Crystal; Symmetry; Case; Functional; Average volume per atom [Å^3/atom]; measured
trigonal ordered MoSe₁.₅Te₀.₅; #156; -0.75% equibiaxial strain in (0001); PET-OMat-S+D3(BJ) (machine-learned potential); 21; -
Na3LiS4; P-6m2; -; DFT-PBEsol; 21; -
hexagonal Li₈NiSb₃; #193; -; DFT-PBE; 18; -
monoclinic Ta₂WC₃; #12; -; SevenNet-l3i5 (machine-learned potential); 11; -
tetragonal TaRuCu₂; #123; -; MS2; 13; -
Pt3PdSi4; Pm; -1.2% biaxial strain in the (100) plane; DFT-PBE; 15; -
trigonal Bi₂SbTe₃; #156; -; PBE+D3(BJ); 33; -
trigonal Hf₂TiS₆; #164; -; PBE+D3(BJ); 20; -
rhombohedral ordered Na₀.₅Li₀.₅Ta₀.₅Nb₀.₅Se₃; #146; -; DFT-PBEsol; 23; -
orthorhombic Sc₂ZrAs₂S₂; #47; -3% equibiaxial strain in (010); DFT (LDA); 19; -
Ta6CN5; P2/m; -; PET-OMAD-S (machine-learned potential); 11; -
2H-SiC; P63mc; -; DFT-r2SCAN; 10; volume 10.34 Å³/atom (diffraction)